Computed values

[LDA] GaAlN2 [P4/mmm, No. 123] (remark: without LO-TO splitting): highest optical phonon frequency at Γ = 676 cm^-1
[SevenNet-l3i5 (machine-learned potential)] HfTa2C3 [I4/mmm] (remark: without LO-TO splitting): highest optical phonon frequency at Γ = 650 cm^-1
[SevenNet-0 (machine-learned potential)] B2NP [I-42d, No. 122] (remark: without LO-TO splitting): highest optical phonon frequency at Γ = 904 cm^-1
[r2SCAN] NiAs-type ScTe [P6_3/mmc, No. 194], +1.2% uniaxial strain parallel to [0001] (remark: without LO-TO splitting): highest optical phonon frequency at Γ = 207 cm^-1
[PET-OMAD-S (machine-learned potential)] fluorite-type NiSi2 (remark: without LO-TO splitting): highest optical phonon frequency at Γ = 316 cm^-1
[r2SCAN] white tin (Sn), biaxially strained by +3% in the (001) plane (remark: without LO-TO splitting): highest optical phonon frequency at Γ = 104 cm^-1; vs lab value: Sn (β-Sn, I41/amd): highest zone-centre phonon = 126.6 cm⁻¹ (Γ5 mode, zero-pressure value of fit to pressure data, Raman spectroscopy)
[PBEsol] HfTiN2 [P-6m2, No. 187], with the lattice vectors of HfZrN2 (remark: without LO-TO splitting): highest optical phonon frequency at Γ = 580 cm^-1
[PET-MAD-S 1.6 (machine-learned potential)] TiRuAgGa [I-4m2, No. 119] (remark: without LO-TO splitting): highest optical phonon frequency at Γ = 268 cm^-1
[PBEsol] rock-salt AgBr [Fm-3m], at 6 GPa (remark: without LO-TO splitting): highest optical phonon frequency at Γ = 120 cm^-1; vs lab value: AgBr (Fm-3m) at ambient pressure: highest zone-centre phonon = 79 cm⁻¹ (290 K, far-infrared reflection)
[PBEsol] β-PbO2 [P4_2/mnm, No. 136], pressure: 6 GPa (remark: without LO-TO splitting): highest optical phonon frequency at Γ = 664 cm^-1; vs lab value: PbO2 (P42/mnm) at ambient pressure: highest zone-centre phonon = 653 cm⁻¹ (Raman)
[PBEsol] NiCu2Zn [P4/mmm, No. 123] (remark: without LO-TO splitting): highest optical phonon frequency at Γ = 262 cm^-1
[PET-MAD-S 1.6 (machine-learned potential)] HfMoTi2N4 [I-4m2, No. 119] (remark: without LO-TO splitting): highest optical phonon frequency at Γ = 568 cm^-1